Compound	Symmetry	Case	Functional	Remark	Result	experiment
GeSiN<sub>2</sub>O	Cm, no. 8	-3.6% equibiaxial strain in (001)	DFT-PBE	-	calculated energy gap 4.25 eV	-
Eu<sub>3</sub>GaAl<sub>2</sub>Si<sub>3</sub>	P6<sub>3</sub>/mmc, no. 194	-	PBE+U	-	unit-cell edge length a 4.231 Å; c 27.48 Å	-
marcasite-type OsP<sub>2</sub>	-	[010] axis strained uniaxially by +1.6%	DFT-r2SCAN	doubtful	static dielectric constant ε<sub>0</sub> 27.4	-
NiAgPt2	R-3m	-	EAM (force field)	-	mean atomic volume 14.1 Å³ per atom	-
NaLaHf2O6	Amm2	-	DFT-r2SCAN	-	hole eff. mass (directional harmonic avg.) 1.419 m0	-
W2V2S7Se	Pm	-	PBE+D3(BJ)	-	theoretical density 6.193 g/cm^3; ⟨d<sub>NN</sub>⟩ 2.368 Å; unit-cell edge length a 5.488 Å; b 3.165 Å; c 11.93 Å; angle between the a and c axes of the conventional cell 90.28 °	-
Sn3SSe5	R3	+0.75% biaxial strain in the (0001) plane	LAK	-	effective mass of electrons 0.31 m0	-
Sr3TiMoO7	I4mm	+1% biaxial strain in the (100) plane	PET-OMat-S (machine-learned potential)	-	strain energy 1.991 meV per atom; ⟨σ<sub>∥</sub>⟩ (tension positive) 2.317 GPa	-
MnP-type NiSi	-	-	PBEsol+SOC	-	N(E) within ~0.4 eV of E<sub>F</sub> 0.291 states/eV per atom	-
ordered MoS<sub>0.5</sub>Te<sub>1.5</sub>	P-6m2, no. 187	P3m1-ordered, unlike-pair fraction 12%	rev-vdW-DF2	-	mean atomic volume 23.5 Å³ per atom	-
LaGa2	P6/mmm	-0.75% biaxial strain in the (0001) plane	DFT-r2SCAN	-	mean atomic volume 23.8 Å³ per atom	unstrained LaGa2 (P6/mmm): volume = 23.72 Å³/atom (293 K, diffraction)
ordered Hf<sub>0.25</sub>Ti<sub>0.75</sub>O<sub>2</sub>	C2/m, no. 12	+1.5% [001] uniaxial strain, lateral dimensions fixed	optB86b-vdW	doubtful	effective mass of electrons 0.99 m0	-
CsFe<sub>2</sub>O<sub>3</sub>	C2/m, no. 12	-	PBE+U	-	maximum atom-resolved spin moment 4.270 μB	-
ScYAl<sub>2</sub>O<sub>6</sub>	P-3m1, no. 164	at 2.5 GPa	DFT-HSE06	-	calculated direct band gap 5.887 eV	-
RuNiSi	F-43m	-	DFT-PBE	-	mean atomic volume 14.0 Å³ per atom	-
Ti2SiGeO8	Immm	-	PET-MAD-S 1.6 (machine-learned potential)	-	mean atomic volume 9.5 Å³ per atom	-
GaAlN2	P-6m2	-	DFT-r2SCAN	-	mean atomic volume 10.4 Å³ per atom	-
MoReS<sub>2</sub>Te<sub>2</sub>	Pm, no. 6	at 2 GPa	PBE+D3(BJ)	-	unit-cell edge length a 5.746 Å; b 3.222 Å; c 13.00 Å; theoretical density 8.319 g/cm^3; ⟨d<sub>NN</sub>⟩ 2.485 Å; smallest first-neighbour distance of rhenium 2.340 Å	-
InAl3AsSb3	Cm	-	DFT-r2SCAN	-	mean atomic volume 29.0 Å³ per atom	-
Ca<sub>2</sub>TiZrO<sub>6</sub>	P4/mmm, no. 123	at 8 GPa	DFT-r2SCAN	-	mean atomic volume 12.2 Å³ per atom	-
InAlO<sub>3</sub>	P6<sub>3</sub>/mmc, no. 194	-	HSE06@PBE	-	calculated direct band gap 4.078 eV	-
ZnTe	P6<sub>2</sub>22, no. 180	-	CHGNet 0.3.0+D3(BJ) (machine-learned potential)	-	G<sub>Hill</sub> 7.29 GPa; VRH Young's modulus 21.02 GPa; Hill-averaged Poisson ratio 0.442; isotropic aggregate V<sub>P</sub> 3.333 km s⁻¹; S-wave velocity of the polycrystalline material 1.077 km s⁻¹; Θ<sub>D</sub> (elastic) 124.0 K	ZnTe (F-43m): shear modulus = 23.5 GPa, Young's modulus = 61.1 GPa, Poisson's ratio = 0.3 (isotropic average of measured elastic constants), longitudinal speed of sound = 3.8 km/s (298 K), Debye temperature = 223 K
Hf<sub>2</sub>Ta<sub>3</sub>WC<sub>6</sub>	Cm, no. 8	-	MACE-MPA-0 (machine-learned potential)	without LO-TO splitting	maximum zone-center phonon frequency (no LO-TO splitting) 732 cm-1	-
spinel CdCr<sub>2</sub>O<sub>4</sub>	Fd-3m, no. 227	NM calculation	DFT-r2SCAN	-	unit-cell edge length a 8.522 Å; theoretical density 6.018 g/cm^3; ⟨d<sub>NN</sub>⟩ 2.004 Å	CdCr2O4 (cubic, Fd-3m): density = 5.79 g/cm³ (290 K); CdCr2O4 (spinel, Fd-3m): a = 8.596 Å
HfZr3CN3	P3m1	+2.25% shear strain between [1-100] and [0001]	DFT-r2SCAN	-	N(E) within ~0.2 eV of E<sub>F</sub> 0.254 states/eV per atom; strain energy 2.210 meV per atom; shear stress 2.608 GPa	-
In<sub>4</sub>GaAl<sub>2</sub>P<sub>7</sub>	R3m, no. 160	[11-20] axis strained uniaxially by +1.5%	DFT (LDA)	-	calculated energy gap 0.44 eV	-
Sn2AsBr	Amm2, no. 38	-3% uniaxial strain along [100]	rev-vdW-DF2	-	distance from As to its farthest first-shell neighbor 2.649 Å; average transverse strain 0.955 %	-
PdS<sub>2</sub>	-	2D sheet	DFT-PBEsol	-	calculated energy gap 1.28 eV	-
Ge<sub>2</sub>Ti<sub>2</sub>Te<sub>5</sub>	P-3m1, no. 164	[11-20] axis strained uniaxially by +1%	rev-vdW-DF2	-	average transverse strain -0.319 %	-
In<sub>2</sub>GaAlO<sub>6</sub>	R3, no. 146	-	DFT-r2SCAN	doubtful: it includes the strain energy of another functional's geometry	ΔE<sub>f</sub> -2.18 eV per atom	-
Zn<sub>5</sub>S<sub>2</sub>Se<sub>2</sub>Te	I-4m2, no. 119	-	DFT-PBE	-	mean atomic volume 23.3 Å³ per atom	-
Y<sub>3</sub>Sc<sub>4</sub>InN<sub>8</sub>	Pm, no. 6	-	vdW-DF-C09	-	hole eff. mass (directional harmonic avg.) 0.419 m0	-